DFT results

1. Fe2P2O7 (space group P21/c): SCAN net moment 0.73 μB per atom
2. VFe2Pd6 (space group Fmmm), -2% uniaxial strain along [001]: GGA-PBEsol (remark: doubtful) longest distance from Pd to its first shell of neighbours 2.837 Å, mean transverse strain 0.779 %
3. CuGaO2 (space group Pna21): r2SCANh (remark: doubtful) calculated band gap 0.61 eV [expt.: optical gap 1.47 eV (at an unstated temperature, by diffuse reflectance, on a powder)]
4. SrIrRhO6 (space group P312): HSE06 (remark: doubtful: the run may have ended in a false, metastable or unconverged electronic or spin state) calculated band gap 0.00 eV
5. Mg2ScNi9 (space group R-3m), +2% biaxial strain in the (0001) plane, other dimensions held: GAM calculated band gap 0.00 eV
6. strontium iron platinum oxide Sr₂FePtO₆ (space group #148): r²SCAN net moment 0.60 μB per atom
7. Ti-V-Rh-Ni compound Ti₅VRhNi (space group #25): HSE06 density of states within about 0.2 eV of the Fermi level 0.711 states/eV per atom
8. lutetium tantalum selenide LuTaSe₄ (space group #13), [001]–[010] shear strain: +5.4%: GGA-PBEsol hole mass (harmonic mean over directions) 0.339 m_e, energy relative to the unstrained cell 4.489 meV/atom, shear stress 1.189 GPa
9. MgVF6 (space group C2/m), C2/m order with 100% unlike pairs: HISS calculated band gap 4.69 eV
10. titanium niobium nitride Ti₃NbN (space group #221): MS0 volume 14.5 Å³ per atom
11. BaSiN2 (space group I-42d): MACE-MPA-0 (machine-learned potential) (remark: without LO-TO splitting) top optical phonon 913 cm⁻¹
12. gamma-indium monoselenide: RPA@r2SCAN energy of formation -0.62 eV per atom [expt.: formation enthalpy -118 kJ/mol (rhombohedral, 298 K)]
13. InGaAl₂BP₅ (space group #8): GGA-PBEsol mean electron mass 0.35 electron masses
14. In-Sn compound In₅Sn₃ (space group #123): optB88-vdW volume 29.0 Å³ per atom
15. BaSrLaRuO₆ (space group #216): OFR2 (remark: not the ground state) mean electron mass 0.73 electron masses
16. NdAgSeTe (space group #166): MACE-MPA-0+D3(BJ) (machine-learned potential) lowest optical phonon at the zone centre (negative if imaginary) 19.15 cm⁻¹
17. IrTeBr (space group #12): r2SCAN+D3(BJ) (remark: doubtful) lattice constant a 13.33 Å
18. RaSrBiSbO6 (space group F-43m): MS-PBEl mean electron mass 0.30 electron masses
19. Pb2TiSnO6 (space group Pmm2): LDA+U (remark: doubtful) hole mass (harmonic mean over directions) 0.555 m_e
20. FeSn (space group C2/m), spins ferromagnetic: BEEF-vdW density of states within about 0.4 eV of the Fermi level 0.762 states/eV per atom, spin polarisation near the Fermi level -40.05 %, largest spin moment on one atom 2.091 μB [expt.: FeSn (hexagonal, P6/mmm): ordered moment 1.5 μB (for Fe, neutron diffraction)]
21. cesium hydrosulfide (CsHS) (space group #11): PBEsol+D4 volume 28.5 Å³ per atom
22. NaAuH₂S₂ (space group #6): PBEsol+SOC calculated band gap 1.01 eV
23. InCuO (space group Cmme), at 2.5 GPa: GGA-PBEsol volume 15.6 Å³ per atom
24. thorium rhodium phosphide ThRhP (space group #216): r2SCAN+SOC calculated band gap 0.74 eV